Calculated properties

SCAN+rVV10 gives Ba3SrIn4P4 [I4mm] a computed Eg of 0.0 eV.

HISS predicts that the (10-10) face of TaNiSi [P-62m] (15.9 Å thick layer) has a computed Eg of 0.0 eV.

PBEsol+DMFT predicts that Fe5Co4 [I4/mmm] has a computed Eg of 0.0 eV.

rVV10 gives Hf4TeSe3H4I4 [R3m] a computed Eg of 1.6 eV.

HSE12 predicts that Sn3Ge2Se10 [C2/m] has a computed Eg of 1.0 eV.

GGA-PBEsol gives a (100)-oriented film of La3B2N4 (about 7 Å thick, with cerium in place of the outermost lanthanum) a computed Eg of 0.0 eV.

r²SCAN+D3(BJ) predicts that the (010) surface of GaO [Immm] (9.9 Å film) has a computed Eg of 2.6 eV.

LDA gives the (10-10) face of Ga3As2Sb [P31m] (18.5 Å thick layer) a computed Eg of 0.3 eV.

rVV10 predicts that a sheet of TeAsCl [P3m1] (3 layers) has a computed Eg of 0.0 eV.

HSE gives NaBa4Ta3O12 [Im-3m] a computed Eg of 4.7 eV.

GGA-PBEsol gives BaYZn2Ge2 [P-3m1] a computed Eg of 0.0 eV.

mBJ predicts that Cu4Cd2SnSiS2Se6 [Cm] has a computed Eg of 0.7 eV.

GGA-PBEsol gives the (11-20) face of RaPbTeO6 [P312] (5.5 Å thick layer) a computed Eg of 1.5 eV.

GGA-PBEsol predicts that the (100) face of MgZnO2 [P-4m2] (14.6 Å thick layer) has a computed Eg of 1.8 eV. Measurements on MgZnO2 (alloy, P63mc) find a band gap of 4.5 eV (film).

LAK gives W2Mo2NbCrC6 [Cm] a computed Eg of 0.0 eV.

HSE predicts that the (010) face of TaNi4Ga [C2/m] (11.7 Å thick layer) has a computed Eg of 0.0 eV.

HISS predicts that the (10-10) face of InAl2C [P6_3/mmc] (8.1 Å thick layer) has a computed Eg of 0.0 eV.

DD-RSH-CAM gives Ba2Ag2Cu2SeS3 [Cm] a computed Eg of 2.5 eV.

r²SCAN predicts that a (110)-oriented film of ErPd2Sn (about 9 Å thick, with yttrium in place of the outermost erbium) has a computed Eg of 0.0 eV.

r²SCAN gives the (100) face of PrMn2Ge2 [I4/mmm] (3.9 Å thick layer) a computed Eg of 0.0 eV.

HISS predicts that a (11-20)-oriented film of GdCuO2 (slab thickness of about 7 Å, surface indexed in the ordered cell) has a computed Eg of 3.8 eV.

HSE06+D3 gives a nanosheet of HgTeSe2 [C2/m] (1 ML) a computed Eg of 2.3 eV.

TPSS gives SrB6 [Pm-3m] a computed Eg of 0.0 eV. In experiments on it, the band gap is 1.15 eV (cubic hexaboride, single crystal, ARPES).

HSE predicts that the (11-20) surface of CrIr [P-6m2] (12.0 Å film) has a computed Eg of 0.0 eV.